DFT results

| formula | symmetry | system | theory | remark | V/N [Å³/atom] | experiment |
|---|---|---|---|---|---|---|
| Zn3CdO8 | R-3 | - | r²SCAN | - | 10 | - |
| HfSSe | P3m1 | (0001) in-plane biaxial strain of -4.5% | PET-MAD-S 1.6+D3(BJ) (machine-learned potential) | - | 22 | - |
| PtPbBiO6 | P312 | (0001) in-plane biaxial strain of +2.4% | SevenNet-0 (machine-learned potential) | - | 15 | - |
| MgTaAu2 | Pmmm | - | GGA-PBEsol | - | 17 | - |
| HgPb2I3Cl | Cm | - | GGA-PBEsol | - | 44 | - |
| rock-salt BaO | - | - | PET-MAD-S 1.6 (machine-learned potential) | - | 21 | - |
| Zr2Pt2Se7Te | P3m1 | - | rVV10 | - | 25 | - |
| HfSnO4 | I41/a | - | HSE | - | 11 | - |
| TiS3 | P21/m | - | DFT-LDA | - | 17 | volume 18.12 Å³/atom (293 K, diffraction) |
| TiNb5 | P-6m2 | - | r²SCAN | - | 18 | - |
| TeO2 | C2 | - | SevenNet-l3i5 (machine-learned potential) | - | 17 | TeO2 (P41212): volume 14.66 Å³/atom (diffraction) |
| PbZnSnS3 | P3m1 | - | PET-OMat-S (machine-learned potential) | doubtful: it relaxed to a cell whose proportions differ from the given one's by over 8% | 25 | - |
| Mg2InGa | P4/mmm | - | r²SCAN+rVV10 | - | 20 | - |
| HfTiCN | R3m | - | GGA-PBEsol | - | 11 | - |
| InGaTe2 | P3m1 | (0001) in-plane biaxial strain of +1.2% | rVV10 | - | 35 | - |
| Zr2WS6 | C2/m | - | DFT-LDA | - | 19 | - |